When Re (P63/mmc) is measured, the bulk modulus is 360 GPa (hexagonal close-packed, ultrasonic). hcp rhenium was studied in HSEsol, where its bulk modulus equals 422 GPa. In experiments on Y (P63/mmc), the bulk modulus is 41 GPa (hcp). Within RPBE, alpha-yttrium is found to have a bulk modulus of 39 GPa. potassium lead chloride (KPb$_{2}$Cl$_{5}$) (P2$_{1}$/c) was studied in r2SCAN+rVV10 (remark: it relaxed far from the starting structure), where its bulk modulus equals 29 GPa. As measured, RhCeAs (Pnma) has a bulk modulus of 70 GPa (250 K, synchrotron powder XRD in a diamond anvil cell to 2.5 GPa). Within revPBE+D3, Reuss's bound, as under hydrostatic pressure, RhCeAs (Pnma) is found to have a bulk modulus of 124 GPa. When Pt (Fm-3m) is measured, the bulk modulus is 278 GPa (compressibility). Within optB88-vdW, platinum (Pt) is found to have a bulk modulus of 246 GPa. Experiment gives Mg2Ge (Fm-3m) a bulk modulus of 54.6 GPa (single crystal, from measured single-crystal elastic constants). Within DFT (PBEsol), antifluorite Mg2Ge (Fm-3m) is found to have a bulk modulus of 53 GPa. When Be2B (Fm-3m) is measured, the bulk modulus is 152 GPa (ceramic, contains BeO and BeB2 impurities, some porosity). Within DFT (r2SCAN), antifluorite diberyllium boride (Fm$\bar{3}$m) is found to have a bulk modulus of 148 GPa. When HfB2O5 (P21/c) is measured, the bulk modulus is 223 GPa (single crystal, synchrotron single-crystal X-ray diffraction in a diamond anvil cell). β-HfB$_{2}$O$_{5}$ was studied in DFT (PBEsol), where its bulk modulus equals 232 GPa. Within PBEsol, Reuss's bound, as under hydrostatic pressure, alpha-beryllium dihydride (Ibam) is found to have a bulk modulus of 27 GPa. Experiment gives Cr2GeC (P63/mmc) a bulk modulus of 182 GPa (compression to 50 GPa). Within BEEF-vdW, chromium germanium carbide MAX phase (P6$_{3}$/mmc) is found to have a bulk modulus of 170 GPa. Experimentally, CoF2 (P42/mnm) has a bulk modulus of 102 GPa. rutile cobaltous fluoride was studied in vdW-DF2, where its bulk modulus equals 100 GPa. Measurements on BiFeO3 (R3c) find a bulk modulus of 100 GPa (powder, synchrotron XRD in a diamond anvil cell at room temperature). alpha-bismuth iron oxide was studied in r2SCAN+U, Reuss's bound, as under hydrostatic pressure, where its bulk modulus equals 107 GPa. Measurements on Na2MgC2O6 (R-3) find a bulk modulus of 71.1 GPa (single crystal, synchrotron single-crystal XRD in a diamond-anvil cell to 13.7 GPa). Na$_{2}$MgC$_{2}$O$_{6}$ (R$\bar{3}$) was studied in revTPSS, Reuss's bound, as under hydrostatic pressure, where its bulk modulus equals 62 GPa. Measurements on InTi2C (P63/mmc) find a bulk modulus of 148 GPa (211 MAX phase, hexagonal, powder, 300 K, high-pressure synchrotron XRD in DAC). Within r2SCAN+rVV10, InTi$_{2}$C MAX phase is found to have a bulk modulus of 142 GPa. When MgAl2O4 (Fd-3m) is measured, the bulk modulus is 199 GPa (single crystal, 295 K, Brillouin scattering). MgAl2O4 spinel (Fd-3m) was studied in r2SCAN+D4, where its bulk modulus equals 203 GPa. Within DFT (PBE), magnesium thioindate (MgIn$_{2}$S$_{4}$) (Imma) is found to have a bulk modulus of 65 GPa. As measured, Ti2CS (P63/mmc) has a bulk modulus of 191 GPa (powder, 298 K, high-pressure XRD). H-phase Ti$_{2}$CS was studied in revPBE+D3, where its bulk modulus equals 202 GPa. Experiment gives Ti3SiC2 (P63/mmc) a bulk modulus of 206 GPa (MAX phase). Within revTPSS, titanium carbosilicide MAX phase is found to have a bulk modulus of 194 GPa. In the lab, Gd (P63/mmc) shows a bulk modulus of 37.8 GPa (298 K, adiabatic). α-elemental gadolinium was studied in revPBE+D3, where its bulk modulus equals 37 GPa. Measurements on KCN (cubic, Fm-3m) find a bulk modulus of 14.3 GPa (single crystal, 298 K, derived from single-crystal elastic constants). antiferroelectric potassium cyanide was studied in SCAN, where its bulk modulus equals 18 GPa. In experiments on ZnFe2O4 (Fd-3m), the bulk modulus is 174.8 GPa (franklinite, adiabatic, ultrasonic). spinel zinc iron oxide (Fd$\bar{3}$m) was studied in DFT (r2SCAN), where its bulk modulus equals 185 GPa. Measurements on Sc (P63/mmc) find a bulk modulus of 56.6 GPa (hexagonal). hcp scandium was studied in optB88-vdW, where its bulk modulus equals 57 GPa. Within hybrid DFT (HSE06), V$_{2}$FeO$_{4}$ (Fd$\bar{3}$m) is found to have a bulk modulus of 182 GPa. PdCrO2 (R-3m) was studied in rev-vdW-DF2, where its bulk modulus equals 175 GPa.